Crystal; Symmetry; Case; Functional; Remark; Result; expt.
Al3NiHf2; P63/mmc, no. 194; -; TASK; -; average DOS within approximately ±0.4 eV of the Fermi level 0.689 states/eV per atom; -
AuPd6Ba2B; R-3m, no. 166; Pt on the Pd site (Pt(Pd)), 1 in 24; rMS-RPBEl; -; average DOS within approximately ±0.4 eV of the Fermi level 0.272 states/eV per atom; -
Mg4Sc5Au; P4/mmm; -; HSEsol; -; average DOS within approximately ±0.4 eV of the Fermi level 0.678 states/eV per atom; -
UCoAs2; P4/nmm; neutral N interstitial, 32-atom cell; r2SCAN meta-GGA; doubtful; "average DOS within approximately ±0.4 eV of the Fermi level 0.649 states/eV per atom; degree of spin polarisation around EF -22.16 %; total magnetic moment per cell 2.465 Bohr magnetons; max. atomic spin moment ms 1.987 Bohr magnetons"; -
VTa7C8; P-1, no. 2; -; GGA-PBEsol; -; average DOS within approximately ±0.4 eV of the Fermi level 0.348 states/eV per atom; -
FeCo2Si; Fm-3m, no. 225; -; PBEsol+SOC; -; "average DOS within approximately ±0.4 eV of the Fermi level 1.122 states/eV per atom; max. atomic spin moment ms 2.717 Bohr magnetons; maximum magnitude of the site-projected orbital moment 0.069 Bohr magnetons"; ordered moment 2.6 μB (L2_1 full Heusler, for Fe, 300 K, XMCD at L2)
NbZr3C4; Cmmm, no. 65; B on the C site (B(C)) (next to 2 Nb and 4 Zr), 6.25% B; mBEEF; -; average DOS within approximately ±0.4 eV of the Fermi level 0.214 states/eV per atom; -
MoN; P3m1, no. 156; Cd on the Mo site (Cd(Mo)), 1 in 18; AM05; -; average DOS within approximately ±0.4 eV of the Fermi level 0.507 states/eV per atom; -
A15 Nb3Ge; -; Au on the Nb site (Au(Nb)), 1 in 24; OFR2; -; average DOS within approximately ±0.4 eV of the Fermi level 0.875 states/eV per atom; -
Ba2TiMoO6; I4/mmm; -; r2SCAN meta-GGA; -; average DOS within approximately ±0.4 eV of the Fermi level 0.352 states/eV per atom; -
V2W7; P-3m1; -; HISS; -; average DOS within approximately ±0.4 eV of the Fermi level 0.327 states/eV per atom; -
InIrO4; I41md, no. 109; neutral antisite Ir on the In sublattice (Ir(In)), 24-atom cell; SCAN; -; average DOS within approximately ±0.4 eV of the Fermi level 0.491 states/eV per atom; -
Cr2PdTe4; I41/amd, no. 141; Ti on the Cr site (Ti(Cr)), 1 in 8; vdW-DF2; -; "average DOS within approximately ±0.4 eV of the Fermi level 0.520 states/eV per atom; degree of spin polarisation around EF 21.16 %; total magnetic moment per cell 18.16 Bohr magnetons; max. atomic spin moment ms 2.770 Bohr magnetons"; -
GaPd3Pt12; P4/mmm, no. 123; neutral antisite Pd on the Pt sublattice (Pd(Pt)) (site 3 of 5), 32-atom cell; TM; -; average DOS within approximately ±0.4 eV of the Fermi level 1.264 states/eV per atom; -
AgTaHf; P4/nmm, no. 129; Mo on the Ta site (Mo(Ta)), 1 in 8; optB88-vdW; -; average DOS within approximately ±0.4 eV of the Fermi level 0.786 states/eV per atom; -
Mo2RhPt; P4/mmm; neutral Mo-on-Pt antisite, 32-atom cell; rev-vdW-DF2; -; average DOS within approximately ±0.4 eV of the Fermi level 0.751 states/eV per atom; -
Ni3Ti-type Pt3Ti; -; -; mBEEF; -; average DOS within approximately ±0.4 eV of the Fermi level 0.491 states/eV per atom; -
Hf3S5Te; P3m1, no. 156; -; HISS; doubtful; average DOS within approximately ±0.4 eV of the Fermi level 0.127 states/eV per atom; -
Mo2C; P-31m, no. 162; O on the C site (O(C)) (site 2 of 2), 1 in 9; r2SCAN meta-GGA; -; average DOS within approximately ±0.4 eV of the Fermi level 0.626 states/eV per atom; -
InSrBa2; P4mm, no. 99; Ca on the Ba site (Ca(Ba)) (12-fold site), 1 in 16; HISS; -; average DOS within approximately ±0.4 eV of the Fermi level 0.956 states/eV per atom; -
Ir3La2MgGe4; P-4m2, no. 115; -; AM05; -; average DOS within approximately ±0.4 eV of the Fermi level 0.600 states/eV per atom; -
AlCo2Ge; P4/mmm, no. 123; neutral Ge vacancy (V(Ge)), 32-atom cell; r2SCAN+rVV10; -; average DOS within approximately ±0.4 eV of the Fermi level 0.449 states/eV per atom; -
Ga4PtRu3; R-3m, no. 166; neutral Ru vacancy (V(Ru)) (14-fold site), 32-atom cell; HSE12; -; average DOS within approximately ±0.4 eV of the Fermi level 0.243 states/eV per atom; -
Ti3NbSi2; Fmm2; -; mBEEF; -; "average DOS within approximately ±0.4 eV of the Fermi level 0.563 states/eV per atom; alloy formation enthalpy from the I4/mcm parent compounds Ti2Si and Nb2Si -20.32 meV atom⁻¹"; -
ZnRhCa; C2/m, no. 12; Ga on the Zn site (Ga(Zn)), 1 in 12; HSE06 hybrid DFT; -; average DOS within approximately ±0.4 eV of the Fermi level 0.362 states/eV per atom; -
Nb2W2S7Te; P3m1; -; r2SCAN+D3(BJ); -; average DOS within approximately ±0.4 eV of the Fermi level 0.429 states/eV per atom; -
AgSrSi; P63/mmc, no. 194; Ga on the Si site (Ga(Si)), 1 in 8; HSE06 hybrid DFT; -; average DOS within approximately ±0.4 eV of the Fermi level 0.565 states/eV per atom; -
Zr3Sb4; I4/mmm; Si substituting for Sb (next to 4 Sb and 6 Zr), 12.5% Si; DFT-LDA; -; average DOS within approximately ±0.4 eV of the Fermi level 0.560 states/eV per atom; -
Al4Ru2TaTi; P4mm, no. 99; -; vdW-DF; -; average DOS within approximately ±0.4 eV of the Fermi level 0.631 states/eV per atom; -
Cr2Pd9Sb; P4/mmm; neutral C interstitial, 24-atom cell; revTPSS; -; "average DOS within approximately ±0.4 eV of the Fermi level 0.788 states/eV per atom; degree of spin polarisation around EF 52.12 %; total magnetic moment per cell 13.71 Bohr magnetons; max. atomic spin moment ms 3.321 Bohr magnetons"; -
TiHf2Si2; P4/mbm, no. 127; -; SCAN+rVV10; -; average DOS within approximately ±0.4 eV of the Fermi level 0.747 states/eV per atom; -
SrLa2Bi9; P4/mmm; Mg substituting for Bi (site 2 of 4), 1 in 18; HSE06 hybrid DFT; -; average DOS within approximately ±0.4 eV of the Fermi level 0.430 states/eV per atom; -